Benchmark for Ta (P-421m)

Volume. Calculations give 18.43 Å³/atom with r²SCAN. Measurements give 18.44 Å³/atom (295 K, diffraction), 18.41 Å³/atom (diffraction) and 18.34 Å³/atom (diffraction).